Computed values

Crystal & Symmetry & System & Method & Remark & Result & expt. \\
\hline
stannite-type AZTS & - & biaxially strained by +0.5% in the (110) plane & DFT (PBEsol) & - & lowest ω_opt(Γ) (< 0 if imaginary) 44.70 1/cm & - \\
InGa2Al3Sb6 & P3m1 & P = 3 GPa & hybrid DFT (HSE06) & - & lowest ω_opt(Γ) (< 0 if imaginary) 29.12 1/cm & - \\
rubidium bisulfide (RbHS) & Cmcm & P = 6 GPa & M06-SX & - & calculated E_g (direct) 4.431 eV & - \\
Fe3RuPt4 & I4/mmm & - & MACE-MPA-0 (machine-learned potential) & not the ground state & cell volume per atom 14 Å³ per atom & - \\
HfPdGe & P6_3mc & - & PET-MAD-S 1.6 (machine-learned potential) & - & bulk modulus B_0 147 GPa & - \\
AuCuHgSiS4 & I-4 & - & DFT (r2SCAN) & - & heat of formation -0.4 eV/atom & - \\
Nb4Au3 & P6/mmm & on the lattice of Nb4Cu3 & hybrid DFT (HSE06) & - & calculated E_g 0.0 eV & - \\
Cu3Pd & R-3m & - & DFT (PBEsol) & - & heat of formation 0.0 eV/atom & - \\
RbInO2 & R-3m & +1.5% uniaxial strain along [0001] & DFT (LDA) & - & cell volume per atom 15 Å³ per atom & - \\
SbSeCl & C2/m & - & HSE06+D3(BJ) & - & calculated E_g (direct) 2.049 eV & - \\
Ir2ZnGe & P4/mmm & - & rev-vdW-DF2 & - & heat of formation -0.1 eV/atom & - \\
Y3AsBi2 & P-3m1 & - & DFT (PBEsol) & - & heat of formation -1.2 eV/atom & - \\
SrCaAuGa & R3m & - & DFT (r2SCAN) & - & ρ_calc 5.004 g/cc; mean nearest-neighbour distance 2.909 Å; unit-cell parameter a 4.497 Å; c 22.41 Å; mean Au-site bond distance (CN = 3) 2.597 Å & - \\
sodium monouranate (Na2UO4) & I4/mmm & - & r2SCAN-L & - & calculated E_g (direct) 2.195 eV & - \\
Zn2STe & P3m1 & +2% uniaxial strain along [11-20] & Stillinger-Weber (force field) & - & strain energy 3.332 meV/atom; longitudinal stress in uniaxial tension (+) or compression (−) 2.105 GPa & - \\
BeZnSi2Sb2P2 & C2 & - & DFT (PBEsol) & - & cell volume per atom 21 Å³ per atom & - \\
rutile magnesium difluoride & - & - & DFT (PBEsol) & without LO-TO splitting & highest Γ-point phonon frequency 507 1/cm & highest zone-centre phonon = 511.2 cm⁻¹ (rutile, single crystal, 300 K, Raman spectroscopy) \\
aluminum orthoniobate (AlNbO4) & F-43m & - & DFT (PBEsol) & - & lowest ω_opt(Γ) (< 0 if imaginary) 49.67 1/cm; one-third of the trace of the high-frequency dielectric tensor 2.314; static refractive index n(0) averaged over directions 1.521; double refraction (n_e − n_o) 0.000 & - \\
MgCd2S2Se & I-4m2 & biaxially strained by +1.6% in the (001) plane & hybrid DFT (HSE06) & - & calculated E_g (direct) 2.412 eV & - \\
Ga4N3P & Pm & - & DFT (PBEsol) & - & lowest ω_opt(Γ) (< 0 if imaginary) 89.07 1/cm & - \\
TiZnNi6 & Cmmm & - & SevenNet-0 (machine-learned potential) & - & VRH shear modulus G 66.68 GPa; Young's modulus (Voigt–Reuss–Hill average) 180.1 GPa; ν (Hill average) 0.350; polycrystalline longitudinal sound velocity 5.874 km/s; aggregate shear-wave velocity V_S 2.821 km/s; Debye temperature from elastic constants 418.0 K & - \\
K2AgSb & Cmcm & - & r2SCAN+SOC & - & cell volume per atom 34 Å³ per atom & K2AgSb (C2221): volume = 33.97 Å³/atom (diffraction) \\
ordered Cs1.5K0.5AuP & Pm & - & DFT (PBEsol) & doubtful & one-third of the trace of the high-frequency dielectric tensor 7.442; static refractive index n(0) averaged over directions 2.728 & - \\
ordered TiIn0.5Al0.5 & P4/mmm & - & DFT (PBEsol) & - & calculated E_g 0.0 eV & - \\
Sc4GaB3O12 & P-1 & - & DD-RSH-CAM & - & calculated E_g 6.7 eV & - \\
Ni5Sn & Cmmm & - & DFT (PBEsol) & - & net magnetic moment μ 0.0 μB per atom & - \\
dititanium nitride (Ti2N) & Cmcm & - & SCAN & - & density of states within about 0.2 eV of the Fermi energy 0.446 states/eV per atom & - \\
NiAuBi2 & P-3m1 & constrained to the NiAuSn2 lattice & DFT (PBEsol) & doubtful & average Fermi velocity 7.655 10⁵ m/s & - \\
Mo2Si3C5 & R3m & - & vdW-DF3-opt1 & - & cell volume per atom 11 Å³ per atom & - \\
dimolybdenum nitride (Mo2N) & R-3m & - & vdW-DF3-opt1 & without LO-TO splitting & highest Γ-point phonon frequency 626 1/cm & - \\
AsTe2 & C2/m & - & DFT (r2SCAN) & without LO-TO splitting & highest Γ-point phonon frequency 212 1/cm & - \\
Lu2Ru3Pt & R-3m & - & DFT (r2SCAN) & - & single-crystal elastic constant C33 302.4 GPa; single-crystal elastic constant C44 83.67 GPa; ν (Hill average) 0.335; polycrystalline longitudinal sound velocity 4.589 km/s; aggregate shear-wave velocity V_S 2.284 km/s; Debye temperature from elastic constants 295.3 K & - \\